First-principles data

Ca2NI (R-3m, no. 166), uniaxial strain ∥ [11-20]: -3%
functional: DFT-PBEsol
⟨ε_⊥⟩: 0.690 %

ordered Hf0.2Zr0.4Ti0.4N (R-3m, no. 166), [0001] axis strained by +2%, remaining dimensions unchanged
functional: PET-OMAD-S (machine-learned potential)
total energy per atom referenced to zero strain: 5.045 meV/atom
tension-positive uniaxial stress: 7.497 GPa

ordered Ge0.25Si0.75O2 (C2/m, no. 12), ε_biax = +0.75% in the (010) plane
functional: PET-MAD-S 1.6 (machine-learned potential)
volume per atom: 8.2 Å^3/atom

TaNbCN (R3m, no. 160)
functional: DFT-PBEsol
average DOS within approximately ±0.2 eV of the Fermi level: 0.297 states/eV per atom
Fermi-surface average of v_F: 7.865 10⁵ m/s
direction-averaged ω_p: 7.066 eV
intraband plasma frequency ω_p (E ∥ ab): 7.989 eV
c-axis unscreened plasma energy: 4.705 eV
mean ρ_0 × λ over crystal directions: 8.530 10⁻¹⁶ Ω m²

ordered Zr0.5Ti0.5O2 (P21, no. 4), uniaxial strain ∥ [010]: +3%
functional: DFT (LDA)
remark: doubtful
hole conductivity effective mass (directional harmonic mean): 1.292 m_e

ordered Ge0.25Si0.75 (Pmc21, no. 26)
functional: MS2
volume per atom: 20.5 Å^3/atom

Hf2TiSiO8 (I-4m2, no. 119)
functional: LAK
hole conductivity effective mass (directional harmonic mean): 4.645 m_e

Heusler Co2FeGe (Fm-3m)
functional: DFT-r2SCAN
Fermi-surface average of v_F: 9.859 10⁵ m/s
highest spin moment of any atom: 3.099 μB

GeZnO2 (P4/nmm, no. 129)
functional: DFT-PBE
average DOS within approximately ±0.2 eV of the Fermi level: 0.142 states/eV per atom

CdAg (Pm-3m, no. 221)
functional: DFT-PBEsol
volume per atom: 18.1 Å^3/atom
expt.: volume 18.46 Å³/atom (diffraction)

PbSnSTe (R3m, no. 160), ε_biax = -1.2% in the (11-20) plane
functional: DFT-PBE
remark: doubtful
longest S–X distance (X = first-shell neighbor): 3.054 Å

Cr2VC2 (Cmcm, no. 63)
functional: DFT-PBE
formation energy from the elements: -0.19 eV atom⁻¹

fcc Sn
functional: DFT-PBEsol
remark: doubtful
volume per atom: 26.6 Å^3/atom
expt.: Sn (I41/amd): volume 27.06 Å³/atom (298 K, diffraction)

tetragonal ZrO2
functional: DFT-r2SCAN
energy relative to the fluorite phase: -28.70 meV/atom

montroydite (HgO) (Pnma)
functional: PBE+D3(BJ)
remark: without LO-TO splitting
highest phonon wavenumber at q = 0 (without LO–TO splitting): 558 cm⁻¹

KLiAu2S2 (Amm2), +1.6% biaxial strain in the (001) plane
functional: DFT-PBE
unit-cell parameter b: 5.965 Å
c lattice constant: 8.326 Å
density: 5.159 g/cm3
⟨d_NN⟩: 2.517 Å
d_min(K–first shell): 3.088 Å
longest K–X distance (X = first-shell neighbor): 3.677 Å